DFT results

a learned potential, at 300 K with vibrations, on a structure that the potential relaxed and DFT didn't gives ordered Ta0.5Nb0.5P4 (C2) a finite-temperature volume V at 300 K (MLIP, vibrations included) of 17.14 Å³/atom.

a learned potential, at 300 K with vibrations, on a structure that the potential relaxed and DFT didn't gives Zr5NiPb3 (P6_3/mcm) a finite-temperature volume V at 300 K (MLIP, vibrations included) of 21.38 Å³/atom.

a learned potential, at 300 K with vibrations, on a structure that the potential relaxed and DFT didn't predicts that Cu2Se (P43212) has a finite-temperature volume V at 300 K (MLIP, vibrations included) of 16.78 Å³/atom. Experimentally, Cu2Se (F-43m) has a volume of 16.60 Å³/atom (diffraction).

a learned potential, at 300 K with vibrations, on a structure that the potential relaxed and DFT didn't predicts that GdCoO3 (R-3c) has a finite-temperature volume V at 300 K (MLIP, vibrations included) of 10.37 Å³/atom.

a learned potential, at 300 K with vibrations, on a structure that the potential relaxed and DFT didn't gives Lu2YPd3As3 (Amm2) a finite-temperature volume V at 300 K (MLIP, vibrations included) of 18.55 Å³/atom.

a learned potential, at 300 K with vibrations, on a structure that the potential relaxed and DFT didn't predicts that LiNi2Ga3 (Immm) has a finite-temperature volume V at 300 K (MLIP, vibrations included) of 12.63 Å³/atom.

a learned potential, at 300 K with vibrations, on a structure that the potential relaxed and DFT didn't gives lithium orthotitanate (Cmcm) a finite-temperature volume V at 300 K (MLIP, vibrations included) of 10.05 Å³/atom.

a learned potential, at 300 K with vibrations, on a structure that the potential relaxed and DFT didn't gives RhZr3Te3 (P6_3/m) a finite-temperature volume V at 300 K (MLIP, vibrations included) of 28.52 Å³/atom.

a learned potential, at 300 K with vibrations, on a structure that the potential relaxed and DFT didn't predicts that La3Ni3Sb4 (I-43d) has a finite-temperature volume V at 300 K (MLIP, vibrations included) of 23.02 Å³/atom.

a learned potential, at 300 K with vibrations, on a structure that the potential relaxed and DFT didn't gives In4Te3 (I-43d) a finite-temperature volume V at 300 K (MLIP, vibrations included) of 30.16 Å³/atom. In experiments on In4Te3 (Pnnm), the volume is 31.62 Å³/atom (diffraction).

a learned potential, at 300 K with vibrations, on a structure that the potential relaxed and DFT didn't gives cuprous sulfide (Fm-3m) a finite-temperature volume V at 300 K (MLIP, vibrations included) of 14.55 Å³/atom. In experiments on Cu2S (P43212), the volume is 15.02 Å³/atom (diffraction).

a learned potential, at 300 K with vibrations, on a structure that the potential relaxed and DFT didn't predicts that LuBe2B6 (Immm) has a finite-temperature volume V at 300 K (MLIP, vibrations included) of 8.49 Å³/atom.

a learned potential, at 300 K with vibrations, on a structure that the potential relaxed and DFT didn't predicts that CsKBa2Bi2 (P-3m1) has a finite-temperature volume V at 300 K (MLIP, vibrations included) of 41.15 Å³/atom.

a learned potential, at 300 K with vibrations, on a structure that the potential relaxed and DFT didn't predicts that Cs2Mo3Sb3 (P-6m2) has a finite-temperature volume V at 300 K (MLIP, vibrations included) of 32.08 Å³/atom.

a learned potential, at 300 K with vibrations, on a structure that the potential relaxed and DFT didn't gives V5B3C (Cmcm) a finite-temperature volume V at 300 K (MLIP, vibrations included) of 9.72 Å³/atom.

a learned potential, at 300 K with vibrations, on a structure that the potential relaxed and DFT didn't gives ScMoB4 (Pbam) a finite-temperature volume V at 300 K (MLIP, vibrations included) of 9.85 Å³/atom.

a learned potential, at 300 K with vibrations, on a structure that the potential relaxed and DFT didn't predicts that NZP-type rubidium zirconium phosphate has a finite-temperature volume V at 300 K (MLIP, vibrations included) of 14.67 Å³/atom.

a learned potential, at 300 K with vibrations, on a structure that the potential relaxed and DFT didn't predicts that HoPd7Ge2 (I4/mmm) has a finite-temperature volume V at 300 K (MLIP, vibrations included) of 16.43 Å³/atom.

a learned potential, at 300 K with vibrations, on a structure that the potential relaxed and DFT didn't predicts that Li2MnZr2Br12 (P-31m) has a finite-temperature volume V at 300 K (MLIP, vibrations included) of 28.80 Å³/atom.

a learned potential, at 300 K with vibrations, on a structure that the potential relaxed and DFT didn't predicts that TbTl7 (Fm-3m) has a finite-temperature volume V at 300 K (MLIP, vibrations included) of 27.02 Å³/atom.

a learned potential, at 300 K with vibrations, on a structure that the potential relaxed and DFT didn't gives La4Sb3 (I-43d) a finite-temperature volume V at 300 K (MLIP, vibrations included) of 31.96 Å³/atom. Experimentally, La4Sb3 (I-43d) has a volume of 31.89 Å³/atom (diffraction).

a learned potential, at 300 K with vibrations, on a structure that the potential relaxed and DFT didn't predicts that Nb3Co2B6 (C2/m) has a finite-temperature volume V at 300 K (MLIP, vibrations included) of 9.53 Å³/atom.

a learned potential, at 300 K with vibrations, on a structure that the potential relaxed and DFT didn't predicts that ScAuBe (Pnma) has a finite-temperature volume V at 300 K (MLIP, vibrations included) of 15.90 Å³/atom.

a learned potential, at 300 K with vibrations, on a structure that the potential relaxed and DFT didn't gives Cr8Al3B6 (Cmmm) a finite-temperature volume V at 300 K (MLIP, vibrations included) of 10.06 Å³/atom.

a learned potential, at 300 K with vibrations, on a structure that the potential relaxed and DFT didn't predicts that Li2LaIn (Fm-3m) has a finite-temperature volume V at 300 K (MLIP, vibrations included) of 22.29 Å³/atom.

a learned potential, at 300 K with vibrations, on a structure that the potential relaxed and DFT didn't gives YbLuNi2 (Fm-3m) a finite-temperature volume V at 300 K (MLIP, vibrations included) of 17.96 Å³/atom.

a learned potential, at 300 K with vibrations, on a structure that the potential relaxed and DFT didn't predicts that MgRhSn (F-43m) has a finite-temperature volume V at 300 K (MLIP, vibrations included) of 19.89 Å³/atom.

a learned potential, at 300 K with vibrations, on a structure that the potential relaxed and DFT didn't gives HoCoPd6 (Fm-3m) a finite-temperature volume V at 300 K (MLIP, vibrations included) of 15.54 Å³/atom.

a learned potential, at 300 K with vibrations, on a structure that the potential relaxed and DFT didn't gives ScReC2 (P6_3/mmc) a finite-temperature volume V at 300 K (MLIP, vibrations included) of 10.69 Å³/atom.

a learned potential, at 300 K with vibrations, on a structure that the potential relaxed and DFT didn't predicts that NiBi2Se (R-3m) has a finite-temperature volume V at 300 K (MLIP, vibrations included) of 24.13 Å³/atom.

a learned potential, at 300 K with vibrations, on a structure that the potential relaxed and DFT didn't predicts that Li4ZnP2 (Pmm2) has a finite-temperature volume V at 300 K (MLIP, vibrations included) of 14.63 Å³/atom.

a learned potential, at 300 K with vibrations, on a structure that the potential relaxed and DFT didn't gives BaMg2Ge2O7 (Cmcm) a finite-temperature volume V at 300 K (MLIP, vibrations included) of 15.08 Å³/atom.